Computed values

## monoclinic CrScNa₂Se₄ in P2/m
DFT (LDA) results
largest spin moment on one atom: 2.992 μB

## InAsO4 in I41/amd
DFT (LDA) results
remark: doubtful: it includes the strain energy of another functional's geometry
formation energy: -1.60 eV/atom
measured: InAsO4 (phase not stated): formation enthalpy = -1.69 eV/atom (298 K)

## Co<sub>4</sub>ZnGa<sub>3</sub> intermetallic in P4/mmm, (110)-oriented surface, d<sub>slab</sub> = 8.0 Å
DFT-PBEsol results
work function: 4.89 eV

## WPt<sub>8</sub> intermetallic in I4/mmm
DFT (r2SCAN) results
volume: 15.3 Å³/atom

## δ-elemental chromium, (001)-oriented surface, d<sub>slab</sub> = 12.9 Å
hybrid DFT (HSE06) results
remark: doubtful: it includes the strain energy of another functional's geometry
surface energy: 4.11 J/m2
measured: Cr (bcc, Im-3m): mean surface energy = 2.2 J/m²

## perovskite YFO
DFT-PBEsol results
volume: 10.5 Å³/atom
measured: volume = 11.19 Å³/atom (diffraction)

## Ta<sub>5</sub>Mo<sub>4</sub>Ni intermetallic in P4/mmm, (110)-oriented surface, d<sub>slab</sub> = 4.5 Å
BEEF-vdW results
density of states within about 0.2 eV of the Fermi level: 1.115 states/eV per atom

## Ga<sub>3</sub>InBNP<sub>4</sub> in Cm
DFT (r2SCAN) results
remark: doubtful: it includes the strain energy of another functional's geometry
formation energy: -0.29 eV/atom

## Co3Ag in P-6m2
DFT (r2SCAN) results
density of states within about 0.4 eV of the Fermi level: 0.787 states/eV per atom
spin polarisation near the Fermi level: -68.65 %
largest spin moment on one atom: 1.973 μB

## CoPt<sub>5</sub> intermetallic in Cmmm, (010)-oriented surface, d<sub>slab</sub> = 17.4 Å
hybrid DFT (HSE06) results
magnetic moment: 0.62 μB/atom

## CaScHf<sub>2</sub>N<sub>4</sub> (calcium scandium hafnium nitride) in Imma
r2SCAN+D3(BJ)-ATM results
formation energy: -2.00 eV/atom

## ScCrS3 in R-3, neutral Sc-on-Cr antisite, 30-atom cell, from the pure elements
r2SCAN+rVV10 results
formation energy: -2.77 eV

## NbIr<sub>3</sub> intermetallic in Pm-3m, Bi substituting for Ir, 1 in every 24 substituted
DFT-PBEsol results
substitution energy: 3.27 eV

## Al<sub>2</sub>InTlPo<sub>4</sub> in I422
PET-MAD-S 1.6 (machine-learned potential) results
formation energy: -0.31 eV/atom

## ScRh6P4 in P-6
optPBE-vdW results
density of states within about 0.4 eV of the Fermi level: 0.478 states/eV per atom

## Hf<sub>4</sub>InN (hafnium indium nitride) in P2/m, Sn substituting for Hf (site 3 of 5), 12.5% Sn doping
DFT (r2SCAN) results
remark: doubtful: the average over energy may be far from the value at the Fermi level itself, and can even change the other way
density of states within about 0.4 eV of the Fermi level: 0.490 states/eV per atom

## Mn<sub>2</sub>Ta<sub>2</sub>O<sub>7</sub> (manganese tantalum oxide) in C2/m, (110)-oriented surface, d<sub>slab</sub> = 10.5 Å
HSE12s results
remark: not the ground state
ionization potential: 7.54 eV

## K<sub>2</sub>NaP (potassium sodium phosphide) in P6<sub>3</sub>mc
DFT (LDA) results
formation energy: -0.28 eV/atom

## CaPdAlSi2 in I-4m2
DFT-PBEsol results
density of states within about 0.4 eV of the Fermi level: 0.212 states/eV per atom

## Sc<sub>3</sub>RuPt<sub>2</sub> intermetallic in P4/mmm, (110)-oriented surface, d<sub>slab</sub> = 7.0 Å
HSEsol results
calculated band gap: 0.00 eV

## In<sub>2</sub>BiSbTe<sub>6</sub> in Pm, nanosheet, 1-layer
HSE06+D3 results
calculated band gap: 0.95 eV

## FeIr2Ni in I-4m2, (100) surface, 3.6 Å film
PBEsol+DMFT results
largest lasting moment of a d shell in the paramagnet: 2.733 μB
largest instantaneous moment of a d shell: 2.904 μB

## Bi<sub>5</sub>Sb<sub>7</sub> (bismuth antimonide), (010)-oriented film, ~13 Å thick ({11-20} of the parent hexagonal lattice), outermost Sb replaced by P
hybrid DFT (HSE06) results
calculated smallest direct gap: 0.641 eV

## Pd2Cu7Al2Sn in Imm2
BEEF-vdW results
remark: doubtful: it includes the strain energy of another functional's geometry
energy of mixing from Pd2Cu7Sn3 and Pd2Cu7Al3 in the Imm2 structure: 7.109 meV/atom